Calculated properties

a Pourbaix diagram (r²SCAN+D4, with tabulated energies of ions and oxides) predicts that RhSbSe (space group Pca2₁) (pH: 7, window: potential) has a maximum Pourbaix decomposition energy at pH 7 from −0.7 to 0 V of 0.35 eV atom⁻¹, a highest atomic fraction in aqueous or gaseous species (excluding O and H atoms) at pH 7 over the potential range −0.7 to 0 V of 33 %, a V(O-containing solid products)/V(parent) at maximum ΔG_pbx over −0.7 to 0 V, pH 7 of 0.0, a lower bound of the Pourbaix stability window at pH 7 of -0.17 V and an upper potential limit of stability in water at pH 7 of 0.52 V.